Within r2SCANh, rock-salt ZrC (Fm-3m) is found to have an elastic constant C33 of 484 GPa, an elastic constant C44 of 173 GPa and an elastic constant C66 of 173 GPa. Experiment gives ZrC (Fm-3m) a C44 of 159.3 GPa (cubic, single crystal, 298 K).
α-P₄S₃ was studied in revTPSS (remark: it relaxed far from the starting structure), where its energy of formation equals -0.17 eV per atom. When it is measured, the formation enthalpy is -155 kJ/mol (298 K, relative to red phosphorus).
Within rev-vdW-DF2, cubic HgF₂ is found to have a volume of 14.6 Å³ per atom. As measured, it has a volume of 14.17 Å³/atom (diffraction).
Within B3LYP, rutile ZnF₂ is found to have a lattice constant a of 4.772 Å and a lattice constant c of 3.162 Å. As measured, it has a = 4.704, c = 3.134 Å (293 K, diffraction).